We ran PBE on AlNbB4 [No. 47] (-1.2% biaxial strain in the (100) plane) and found that its computed bandgap energy is 0.00 eV.
We ran PBE on HfCs2Cl6 [No. 225] (on the lattice of Cs2GeCl6) and found that its low-frequency dielectric constant is 6.6.
We ran MACE-MPA-0 (machine-learned potential) on PtPdCo2 [No. 11] and found that its bulk modulus K is 208 GPa.
We ran PBE+D3(BJ) on Sb4SSeTe4 [No. 12] (at 4 GPa) and found that its a-axis lattice constant is 18.90 Å, its lattice parameter b is 4.079 Å, its lattice parameter c is 7.058 Å, its density is 6.818 g/cm3, its average nearest-neighbor distance is 2.898 Å and its average Sb-site bond length (6 nearest neighbors) is 2.915 Å.
We ran LDA on paraelectric NbLiO3 (+3% biaxial strain in the (0001) plane) and found that its atomic volume is 10.7 Å^3/atom. As measured, unstrained NbLiO3 (R-3c) has a volume of 10.29 Å³/atom (diffraction).
We ran PBE on Cr3Si-type OsNb3 (+1% uniaxial strain along [001]) and found that its N(E) within ~0.2 eV of EF is 0.676 states/eV per atom, its E_strained − E_unstrained is 1.768 meV per atom and its applied uniaxial stress (σ > 0 for tension) is 3.610 GPa.
We ran PBEsol on W6TaTi [No. 47] and found that its atomic volume is 15.8 Å^3/atom.
When NbKO3 [No. 99] (-2.4% biaxial strain in the (001) plane) is calculated with PBE, the low-frequency dielectric constant is 55.0. Measurements on unstrained NbKO3 (Amm2) find a static permittivity of 700 (293 K, approximate value).
We ran PBE on NbW2Mo [Pm] (+0.75% uniaxial strain along [100]) and found that its N(E) within ~0.2 eV of EF is 0.425 states/eV per atom, its average Fermi velocity is 7.418 10⁵ m/s, its E_strained − E_unstrained is 0.658 meV per atom and its applied uniaxial stress (σ > 0 for tension) is 1.796 GPa.
We ran revTPSS on Hf5C4N [No. 166] and found that its N(E) within ~0.2 eV of EF is 0.149 states/eV per atom.
We ran PBE on Mn2NdSi3 [No. 139] and found that its atomic volume is 16.9 Å^3/atom.
We ran PBE on B2NP [R3m] (remark: doubtful: the gap is so narrow that the bands may be inverted) and found that its effective mass of electrons is 0.41 m_0.
When spinel Co2SiO4 (+1.5% biaxial strain in the (001) plane) is calculated with SevenNet-l3i5 (machine-learned potential), the E_strained − E_unstrained is 0.018 meV per atom and the mean biaxial stress (tension positive) is 0.772 GPa.
We ran AM05 on NbTaNa2O6 [No. 146] (remark: doubtful: it includes the strain energy of another functional's geometry) and found that its E_f is -2.53 eV atom⁻¹.
We ran rVV10 on ZrSnO3 [No. 99] and found that its effective mass of electrons is 0.35 m_0.
When Sn2InCuP4 [No. 82] is calculated with HSE06+D3(BJ), the computed bandgap energy is 1.06 eV.